Computed values

Compound  Symmetry  Case  Method  Result  experiment
thallium lead iodide  Cmcm, #63  +3.6% biaxial strain in the (001) plane  PBEsol  volume 41 Å³/atom  unstrained TlPbI3 (Cmcm): volume 40.81 Å³/atom (diffraction)
nickeline (nickel arsenide)  P63/mmc, #194  -  r2SCAN  calculated band gap 0.0 eV  band gap 0 eV (niccolite, metallic, no gap)
wurtzite magnesium selenide  -  -0.75% uniaxial strain along [1-100]  HSE06@PBE  calculated smallest direct gap 3.585 eV  unstrained MgSe (zinc blende, F-43m): band gap 4.05 eV (300 K)
C6H16O14  P-1, #2  at 2 GPa  rVV10  hole mass (harmonic mean over directions) 1.916 m_e  -
TlFeCl6  R-3, #148  spins 120° spiral  PBEsol  net moment 0.0 μB/atom  -
Zr3WSe6  R-3  -  r2SCAN  energy of formation -1.2 eV/atom  -
Sr2MgNbO6  C2/m, #12  +3% biaxial strain in the (001) plane  vdW-DF-cx  density of states within about 0.2 eV of the Fermi level 0.653 states/eV per atom  -
orthorhombic iodine  -  -  r2SCAN+D3(BJ)  density 5.064 g/cm³; mean distance to the nearest neighbour 2.772 Å; lattice constant a 7.452 Å; lattice constant b 4.555 Å; lattice constant c 9.808 Å; mean distance from the I site to its first shell of neighbours 2.772 Å  density 4.95 g/cm³ (orthorhombic, 293 K, X-ray diffraction), a = 7.159, b = 4.691, c = 9.801 Å (100 K, diffraction, on the paper's own axes)